Calculated properties

Within DFT (PBEsol), monoclinic GaB<sub>3</sub>As<sub>2</sub>PSb in Cm, monoclinic is found to have an average volume per atom of 16.1 Å³/atom. monoclinic Hf<sub>2</sub>Zr<sub>4</sub>B<sub>3</sub>C in C2, monoclinic was studied in r²SCAN+SOC, where its average volume per atom equals 16.5 Å³/atom. InGaBSb3 in Cc was studied in HISS, where its average volume per atom equals 25.8 Å³/atom. Within r2SCAN meta-GGA, rhombohedral Li<sub>4</sub>HgN<sub>2</sub> in R-3m, rhombohedral is found to have an average volume per atom of 11.0 Å³/atom. As measured, NbPt2 (Immm) has a volume of 15.60 Å³/atom (diffraction). tetragonal NbPt<sub>2</sub> in I4/mmm, tetragonal was studied in PET-MAD-S 1.6 (machine-learned potential), where its average volume per atom equals 16.3 Å³/atom. Within PET-OMAD-S (machine-learned potential), TiRuCN in R-3m is found to have an average volume per atom of 9.7 Å³/atom. KTaF6 in Fm-3m was studied in MS-B86bl, where its average volume per atom equals 25.6 Å³/atom. Within r2SCAN meta-GGA, tetragonal BaSrCa<sub>2</sub>Ni<sub>4</sub>Si<sub>4</sub> in I4mm, tetragonal is found to have an average volume per atom of 22.4 Å³/atom. Within r2SCAN meta-GGA, monoclinic BaC<sub>2</sub> in C2/c, monoclinic is found to have an average volume per atom of 23.4 Å³/atom. Within r²SCAN+rVV10+SOC, triclinic Cu<sub>2</sub>TlAlSeS<sub>3</sub> in P1, triclinic is found to have an average volume per atom of 20.7 Å³/atom. tetragonal CoPt<sub>4</sub>Ni in P4/mmm, tetragonal (+1.5% uniaxial deformation along [100]) was studied in HSE06 hybrid DFT, where its average volume per atom equals 14.4 Å³/atom. Mg4SeTe3 in I-42m (+0.8% biaxial strain in the (001) plane) was studied in DFT-LDA, where its average volume per atom equals 30.4 Å³/atom.